{"compound": "half-Heusler SnPtMn", "space_group": "No. 216", "method": "MACE-MPA-0 (machine-learned potential)", "remark": "without LO-TO splitting", "highest optical phonon frequency at Γ [1/cm]": 155}
{"compound": "ScSn3Si4", "space_group": "Pm-3m", "system": "+1.5% biaxial strain in the (001) plane", "method": "PW91", "electronic density of states near the Fermi level (within about 0.2 eV) [states/eV per atom]": 0.617}
{"compound": "Sn₄Ge₃C₃", "space_group": "No. 44", "method": "revTPSS", "remark": "doubtful: it includes the strain energy of another functional's geometry", "E_form [eV/atom]": 0.57}
{"compound": "V₄HfS₅Se₅", "space_group": "No. 156", "system": "at 4 GPa", "method": "PBE+D3(BJ)", "electronic density of states near the Fermi level (within about 0.4 eV) [states/eV per atom]": 0.594, "maximum site-projected spin moment [Bohr magnetons]": 0.717}
{"compound": "ordered Si₀.₅Ge₀.₅", "space_group": "No. 187", "system": "-0.5% biaxial strain in the (10-10) plane", "method": "PET-OMat-S (machine-learned potential)", "remark": "without LO-TO splitting", "highest optical phonon frequency at Γ [1/cm]": 453, "experiment": "Si0.5Ge0.5 (diamond-type random alloy, Fd-3m): highest zone-centre phonon 490 cm⁻¹ (film, 300 K, Raman scattering)"}
{"compound": "ordered Sn₀.₅Ge₀.₅", "space_group": "No. 194", "system": "at 6 GPa", "method": "MS2", "electronic density of states near the Fermi level (within about 0.2 eV) [states/eV per atom]": 0.456, "average Fermi velocity [10⁵ m/s]": 11.89, "enthalpy difference with respect to the Pmma structure [meV per atom]": -111.3}
{"compound": "W₂HfCN₂", "space_group": "No. 164", "method": "MACE-MPA-0 (machine-learned potential)", "bulk modulus [GPa]": 252}
{"compound": "AlRu₈Ti₃", "space_group": "No. 160", "method": "SevenNet-0 (machine-learned potential)", "mean atomic volume [A^3/atom]": 15.4}
{"compound": "NiCrO4", "space_group": "Cmcm", "method": "PBEsol", "net magnetization [Bohr magnetons per atom]": 0.33}
{"compound": "ordered Ge₀.₂₅Si₀.₇₅", "space_group": "No. 160", "method": "PBE", "E_form [eV/atom]": 0.02}
{"compound": "In₃P₂As", "space_group": "No. 156", "system": "+1.5% biaxial strain in the (0001) plane", "method": "LDA", "E(ε) − E(0) [meV per atom]": 4.807, "average in-plane normal stress (+ tensile, − compressive) [GPa]": 1.948}
{"compound": "K₂Ge₂Cl₃Br₃", "space_group": "No. 115", "system": "on the lattice of Rb2Ge2Cl3Br3", "method": "PBEsol", "orientationally averaged effective hole mass (harmonic average) [m_0]": 0.035}